DFT results

* 4H-Ag, -1.2% biaxial strain in the (0001) plane: GGA-PBEsol a 2.837 Å, length of lattice vector c 9.430 Å, mass per unit volume 10.90 g/cm³, mean nearest-neighbour distance 2.837 Å, min. Ag–1NN distance 2.837 Å, longest Ag–neighbour distance in the first coordination sphere 2.871 Å [experimental value: unstrained Ag (Fm-3m): density 10.5 g/cm³ (pure); unstrained Ag (P63/mmc): a = 2.886, c = 10 Å (diffraction)]
* CaPb2AsBi [P3m1, No. 156]: PW91 (remark: doubtful: it includes the strain energy of another functional's geometry) E_f -0.27 eV per atom
* WSn2TeS8 [Pmm2, No. 25]: PET-OMat-S (machine-learned potential) (remark: doubtful: the cells may differ in a second way, such as a distortion that only some of them made, so their differences needn't come from the stated change) E_f -0.06 eV per atom
* GaPSe3 [R-3, No. 148]: r²SCAN average DOS within approximately ±0.2 eV of the Fermi level 0.416 states/eV per atom
* ordered In0.8Ga0.2P [Imm2, No. 44]: GGA-PBE calculated band gap 0.79 eV [experimental value: In0.8Ga0.2P (alloy, F-43m): band gap 1.54 eV (single crystal, 300 K, direct, absorption)]
* AlIn5P5As [P3m1, No. 156], +1.6% uniaxial strain along [1-100]: r²SCAN direction-averaged hole mass m_h (harmonic mean) 0.201 mₑ, energy relative to the unstrained structure 1.901 meV per atom, uniaxial tensile stress (negative in compression) 1.515 GPa
* Ga2Cu6Gd3 [Im-3m, No. 229]: PBE+U maximum local spin moment 6.960 μB
* ordered Sn0.5Ge0.125Si0.375 [Pm, No. 6], -2% uniaxial strain along [010]: r²SCAN average DOS within approximately ±0.2 eV of the Fermi level 0.066 states/eV per atom
* V2O5 [I4/mmm, No. 139], on the lattice of Ta2O5: GGA-PBE average DOS within approximately ±0.2 eV of the Fermi level 0.387 states/eV per atom
* Ga2AlAs3 [Imm2], +3% uniaxial strain along [010]: GGA-PBEsol atomic volume 23.3 Å³/atom
* PtNbS4 [P2/m, No. 10], at 1 GPa: PBE+D3(BJ) average DOS within approximately ±0.2 eV of the Fermi level 0.623 states/eV per atom
* WCu2S4, nanosheet, +4% uniaxial strain in its plane, at right angles to a shortest lattice vector, other dimensions held: PW91+U (remark: doubtful) m_e* 1.23 mₑ
* HgCaMg2O4 [R3m, No. 160], at 15 GPa: PBE+D3(BJ) a 3.087 Å, length of lattice vector c 31.06 Å, mass per unit volume 6.864 g/cm³, mean nearest-neighbour distance 2.161 Å, min. O–1NN distance 2.065 Å, longest O–neighbour distance in the first coordination sphere 2.368 Å
* LiCa2LuTi4O12 [I4/mmm], at 4 GPa: B3LYP calculated band gap 3.81 eV
* GaCuF2Cl2 [P4mm, No. 99]: LDA atomic volume 17.4 Å³/atom
* CoNiSiO4 [P21/c]: PBE+U a 6.026 Å, b 4.785 Å, length of lattice vector c 10.33 Å, β angle of the conventional unit cell 90.00 deg